First-principles data

With r2SCAN, we obtain for Pd9Tl2Pb in I4mm a total magnetic moment per atom of 0.00 μB per atom.

Calculations on antiperovskite Ni3ZnC with PBEsol yield a total magnetic moment per atom of 0.00 μB per atom.

Calculations on CdAlAsSe in R3m with r2SCAN+rVV10 yield a formation enthalpy of -0.66 eV/atom.

Calculations on Rb5GdO4 in P21/m with r2SCAN yield a V/N of 23.1 Å^3/atom.

Calculations on Sr(OH)2 in Pnma with r2SCAN+rVV10 yield a V/N of 11.4 Å^3/atom.

With VASP (PBEsol with hybrid band edges), we obtain for GaP–GaAs alloy (20% GaAs) doped with Be to 10^19.2 cm⁻³, grown at 725 °C, anion share 0 and a hydrogen partial pressure of 10^−1.5 bar, with a post-growth anneal at 375 °C a log10 of the hole concentration in cm⁻³ of 18.58, a log10(compensating charge concentration [cm^-3]) of 18.66, a decimal logarithm of the solubility in atoms per cubic centimetre of 18.71 and a dopant chemical potential relative to saturation of 0.0781 eV.

With PBEsol, we obtain for 2H-CuScO2 in P63/mmc a density of 4.65 g/cm3.

Calculations on LuCoGa5 in P4/mmm with r2SCAN yield a density of 8.45 g/cm3, an energy relative to the most stable decomposition products of -24 meV atom⁻¹, an atomization energy per atom of 3.75 eV/atom and a N(EF) of 0.25 per eV per atom.

With r2SCAN, we obtain for AcRhAlSi2 in I4mm a density of 6.99 g/cm3, an energy relative to the most stable decomposition products of 79 meV atom⁻¹, an atomization energy per atom of 5.13 eV/atom and a N(EF) of 0.29 per eV per atom.

Calculations on H in Rh with 10000 ppm Ti at 150 °C and +0.75 GPa with PBE with harmonic solubility and trapping (remark: positive pressure is hydrostatic tension) yield a decimal logarithm of the effective Sieverts solubility in mol·m⁻³·Pa^(−1/2) of -2.78.

Calculations on HoIr2Si2 in P4/nmm with r2SCAN yield a formation enthalpy of -1.15 eV/atom.

With r2SCAN, we obtain for CuNbMoS4 in Pm a V/N of 17.6 Å^3/atom.

With r2SCAN, we obtain for CaLu2O4 in Fd-3m a density of 7.20 g/cm3, an energy relative to the most stable decomposition products of 36 meV atom⁻¹ and an atomization energy per atom of 6.80 eV/atom. As measured, CaLu2O4 (CaFe2O4 type, Pnma) has a density of 8.09 g/cm³ (single crystal, X-ray diffraction).

Calculations on WSe2–35% WS2 solid solution with 10^20.61 cm⁻³ Ta doping, grown at 1100 °C (anion share 0.6) with HSE06 defect energies with mass action yield a log10 of the hole concentration in cm⁻³ of 20.61, a decimal logarithm of the solubility in atoms per cubic centimetre of 20.92 and a dopant chemical potential relative to saturation of -0.215 eV.

Calculations on ZrCuSiP in P4/nmm with r2SCAN yield a density of 5.84 g/cm3, an energy relative to the most stable decomposition products of 20 meV atom⁻¹, an atomization energy per atom of 5.20 eV/atom and a N(EF) of 0.15 per eV per atom.

Calculations on CsScH2As2O8 in P-1 with HSE06 yield a theoretical bandgap energy of 6.10 eV.

Calculations on the (001) surface of Nb2MoO6(SeO3)2 in C2 with HSE06, with the vacuum from r2SCAN+rVV10 yield an IP (HSE06) of 9.35 eV and a hybrid-functional (HSE06) electron affinity at the most stable facet of 6.02 eV.

Calculations on MgPtIn in P-62m with r2SCAN yield a formation enthalpy of -0.66 eV/atom.

Calculations on ordered Cs0.6Li0.4YO2 in P3m1 with r2SCAN yield a total magnetic moment per atom of 0.00 μB per atom.

Calculations on the (331) surface of CaAuBi in F-43m with r2SCAN+rVV10 yield a surface energy γ of 0.93 J m-2.

With r2SCAN, we obtain for the (1 1 1) surface plane of YAg in Pm-3m a surface energy γ of 1.18 J m-2.

With r2SCAN, we obtain for YPtSb in Pnma a V/N of 21.9 Å^3/atom. Measurements on YPtSb (F-43m) find a volume of 23.05 Å³/atom (diffraction).

Calculations on CsBCl4 in Pnma with HSE06 yield a theoretical Eg (direct) of 7.25 eV.

With r2SCAN, we obtain for CuScSe2 in C2/m a V/N of 20.7 Å^3/atom.

Calculations on MoGe2 in Pnma with r2SCAN yield a density of 8.50 g/cm3, an energy relative to the most stable decomposition products of -75 meV atom⁻¹, an atomization energy per atom of 4.61 eV/atom and a N(EF) of 0.10 per eV per atom. When MoGe2 (β, MoSi2 type, I4/mmm) is measured, the density is 8.91 g/cm³ (X-ray).

With r2SCAN+rVV10, we obtain for tetragonal BaCoS2 a formation enthalpy of -1.42 eV/atom.

With r2SCAN+rVV10, we obtain for the (0001) surface plane of LuInS2 in R-3m (different surface termination) (remark: may be polar) a surface energy γ of 0.72 J m-2.

Calculations on Ba3Al2Si2H4 in R-3m with r2SCAN+rVV10 yield a theoretical bandgap energy of 0.83 eV.

With r2SCAN+rVV10, we obtain for MgPdBi in F-43m a density of 8.47 g/cm3, an energy relative to the most stable decomposition products of -24 meV atom⁻¹, an atomization energy per atom of 3.42 eV/atom and a N(EF) of 0.37 per eV per atom.

With r2SCAN, we obtain for TbZrNi2Sb2 in P-4m2 (remark: 4f moments left out) a total magnetic moment per atom of 0.00 μB per atom.

Calculations on 10^17.85 cm⁻³ P-doped MoS2 from growth at 635 °C and anion share 0.65 with VASP (PBEsol with hybrid band edges) yield a log10 of the hole concentration in cm⁻³ of 16.37, a decimal logarithm of the solubility in atoms per cubic centimetre of 16.97 and a dopant chemical potential relative to saturation of 0.275 eV.

With r2SCAN+rVV10, we obtain for LuIr2Ge2 in I4/mmm a density of 13.77 g/cm3, an energy relative to the most stable decomposition products of 99 meV atom⁻¹, an atomization energy per atom of 6.33 eV/atom and a N(EF) of 0.32 per eV per atom.